Simulation summary

We ran DFT (PBEsol) on Sb3Se2 (R-3m) (remark: without LO-TO splitting) and found that its highest optical phonon frequency at Γ is 172 cm⁻¹.
When monoclinic Bi2BaO4 (No. 12) is calculated with MACE-MPA-0+D3(BJ) (machine-learned potential) (remark: without LO-TO splitting), the highest optical phonon frequency at Γ is 643 cm⁻¹.
We ran r2SCAN meta-GGA on trigonal VWTiC3 (No. 156) (+1% biaxial strain in the (10-10) plane) and found that its c-axis lattice parameter is 7.501 Å, its crystal density is 8.880 g/cm3, its mean NN distance is 2.131 Å, its shortest bond length from W to its first coordination sphere is 2.162 Å, its distance from tungsten to the furthest atom in its first coordination sphere is 2.175 Å and its strain along the (10-10) plane normal is -0.569 %.
When monoclinic C2SiGe3 (No. 8) is calculated with r2SCAN meta-GGA, the crystal density is 5.117 g/cm3, the mean NN distance is 1.868 Å, the lattice parameter a is 11.46 Å, the b is 3.361 Å, the c-axis lattice parameter is 5.014 Å and the conventional unit cell angle β is 114.8 °.
We ran r2SCANh on orthorhombic SiGe (No. 69) (-1.5% biaxial strain in the (001) plane, other dimensions held) and found that its calculated band gap is 0.5 eV. In experiments on Si0.5Ge0.5 (alloy, amorphous), the optical gap is 1.43 eV (film, hydrogenated a-Si,Ge:H, about 50 at.% Ge, magnetron sputtered, Tauc plot).
We ran r2SCAN meta-GGA on rhombohedral Ag3NO3Se (No. 161) and found that its enthalpy of formation is -0.1 eV atom⁻¹.
We ran r2SCAN+rVV10 on monoclinic Pt2HfS6 (No. 12) and found that its average volume per atom is 21 Å³/atom.
When cubic NiIr (No. 221) is calculated with DFT (PBEsol), the enthalpy of formation is 0.1 eV atom⁻¹.
When orthorhombic Sn2MgO5 (No. 63) is calculated with B3LYP, the calculated minimum direct band gap is 4.058 eV.
We ran DFT-LDA on Sr2Rh (Fm-3m) (remark: without LO-TO splitting) and found that its highest optical phonon frequency at Γ is 130 cm⁻¹.
When NaAgS (P63/mmc) is calculated with DFT (PBEsol) (remark: without LO-TO splitting), the highest optical phonon frequency at Γ is 222 cm⁻¹.
We ran DFT-LDA on orthorhombic Al3Ga5Sb4As4 (No. 38) (+3% uniaxial strain along [100]) (remark: doubtful: the gap is so narrow that the bands may be crossed or inverted) and found that its calculated minimum direct band gap is 0.021 eV.
We ran r2SCAN meta-GGA on hexagonal Nb2Ba4O9 (No. 176) and found that its lattice parameter a is 6.089 Å, its c-axis lattice parameter is 16.55 Å, its crystal density is 5.494 g/cm3 and its mean NN distance is 2.155 Å.
When orthorhombic SnCa2Se2S (No. 44) (+2.25% biaxial strain in the (001) plane) is calculated with HSE06 hybrid DFT, the calculated band gap is 1.8 eV.
When trigonal GaBaCsCl6 (No. 149) is calculated with HSE06 hybrid DFT, the calculated minimum direct band gap is 5.004 eV.
We ran DFT-LDA on cubic Sc2La6SO (No. 225) and found that its bulk elastic modulus is 60 GPa.
We ran DFT-LDA on orthorhombic SnZrO4 (No. 65) and found that its calculated band gap is 2.1 eV.
We ran LAK on Zr6PtBiSb (P-6) and found that its near-Fermi-level density of states (DOS, window half-width ≈ 0.4 eV) is 0.653 states/eV per atom.
We ran SCAN+rVV10 on zinc-blende CdS (F-43m) and found that its average volume per atom is 25 Å³/atom. As measured, it has a volume of 24.81 Å³/atom (diffraction).
When TaTiSb (P4/nmm) is calculated with DFT (PBEsol), the near-Fermi-level density of states (DOS, window half-width ≈ 0.2 eV) is 0.743 states/eV per atom, the isotropically averaged Drude plasma energy is 4.167 eV, the intraband plasma energy for polarisation parallel to the basal plane is 4.713 eV, the intraband plasma frequency ω_p (E ∥ c) is 2.766 eV, the directionally averaged resistivity–mean free path product is 12.13 10⁻¹⁶ Ω m² and the basal-plane ρλ is 9.542 10⁻¹⁶ Ω m².
We ran DFT (PBEsol) on HfZr3Ni2 (P4mm) and found that its lowest optical-branch frequency at the BZ center (negative for an imaginary mode) is 60.52 cm⁻¹.
When BaCaNi2Si2 (P4mm) is calculated with DFT (PBEsol), the calculated band gap is 0.0 eV.
We ran r2SCAN+D4 on Be3ZnSe4 (P-43m) (+1.5% biaxial strain in the (110) plane, other dimensions held) and found that its calculated band gap is 3.1 eV.
We ran PET-MAD-S 1.6 (machine-learned potential) on LaLuO3 (Pnma) (+2% biaxial strain in the (001) plane) and found that its strain-induced change in total energy is 7.944 meV atom⁻¹ and its average in-plane normal stress (+ tensile, − compressive) is 4.282 GPa.
We ran GFN1-xTB (tight binding) on 3R-WS2 (R3m) (+2.4% uniaxial strain along [1-100]) (remark: doubtful: it relaxed to a cell whose proportions differ from the given one's by over 8%) and found that its strain-induced change in total energy is 5.653 meV atom⁻¹ and its σ (uniaxial, tension positive) is 4.347 GPa.
When rhombohedral CdCaSe2 (No. 166) is calculated with MGGAC (remark: doubtful), the harmonic mean of the directional hole effective masses is 0.528 m_e.
We ran rev-vdW-DF2 on RbNa2BN2 (I4/mmm) and found that its enthalpy of formation is -0.6 eV atom⁻¹.
When hexagonal Hf6Se5S (No. 189) is calculated with LAK, the near-Fermi-level density of states (DOS, window half-width ≈ 0.4 eV) is 0.294 states/eV per atom.
When trigonal GaAl2In3Sb6 (No. 157) (+1.5% biaxial strain in the (0001) plane) is calculated with DFT (PBEsol) (remark: doubtful: the gap is so narrow that the bands may be crossed or inverted), the calculated band gap is 0.1 eV.
When orthorhombic ScGe (No. 63) (+3% shear strain between [001] and [100]) is calculated with r2SCAN+SOC, the near-Fermi-level density of states (DOS, window half-width ≈ 0.2 eV) is 0.472 states/eV per atom, the mean Fermi velocity ⟨v_F⟩ is 4.732 10⁵ m/s, the strain-induced change in total energy is 5.562 meV atom⁻¹ and the shear stress is 3.127 GPa.
We ran DFT (PBEsol) on anti-CdI2-type Ti2O (P-3m1) and found that its lowest optical-branch frequency at the BZ center (negative for an imaginary mode) is 163.2 cm⁻¹.
We ran HSE06 hybrid DFT on trigonal Ti2N (No. 164) (remark: without LO-TO splitting) and found that its highest optical phonon frequency at Γ is 587 cm⁻¹.